formula & space group & case & observed & functional & result \\
\hline
face-centered cubic Co & - & - & Co (cubic close-packed (fcc), nanocrystalline, Fm-3m): ordered moment 1.8 μB (film, 21.6 nm, for Co, 300 K, SQUID magnetometry) & WC & density of states N(E) averaged over approximately E$_F$ ± 0.2 eV 1.195 states/eV per atom; mean magnitude of the group velocity on the Fermi surface 3.685 10⁵ m/s; spin polarization ratio near the Fermi energy -73.61 %; max. atomic spin moment m$_s$ 1.718 μB \\
Cr3Si-type Ta$_3$Si & - & - & - & WC & density of states N(E) averaged over approximately E$_F$ ± 0.2 eV 1.074 states/eV per atom \\
PbCdSe2 & P4mm & - & - & r2SCAN+rVV10 & density of states N(E) averaged over approximately E$_F$ ± 0.2 eV 0.118 states/eV per atom \\
TaNbCSi & P4/mmm & - & - & PBEsol & density of states N(E) averaged over approximately E$_F$ ± 0.2 eV 0.515 states/eV per atom; mean magnitude of the group velocity on the Fermi surface 5.967 10⁵ m/s \\
SnAuMgAg & F$\bar{4}$3m & 4.5 GPa & - & rev-vdW-DF2 & density of states N(E) averaged over approximately E$_F$ ± 0.2 eV 0.302 states/eV per atom; mean magnitude of the group velocity on the Fermi surface 8.910 10⁵ m/s \\
WZrK$_2$O$_6$ & P4/mmm & ε$_{biax}$ = -2.4% in the (100) plane & - & PBEsol & density of states N(E) averaged over approximately E$_F$ ± 0.2 eV 0.107 states/eV per atom; energy difference ΔE with respect to the unstrained lattice 21.65 meV/atom; avg. in-plane stress (+ = tension) -11.18 GPa \\
α-Ti & P63/mmc & +0.5% biaxial strain in the (0001) plane & - & PBE & density of states N(E) averaged over approximately E$_F$ ± 0.2 eV 1.095 states/eV per atom; mean magnitude of the group velocity on the Fermi surface 2.712 10⁵ m/s; energy difference ΔE with respect to the unstrained lattice 0.473 meV/atom; avg. in-plane stress (+ = tension) 0.935 GPa \\
Li2VTe2 & P-4m2 & - & - & WC & density of states N(E) averaged over approximately E$_F$ ± 0.2 eV 0.518 states/eV per atom; spin polarization ratio near the Fermi energy 99.98 %; max. atomic spin moment m$_s$ 2.521 μB \\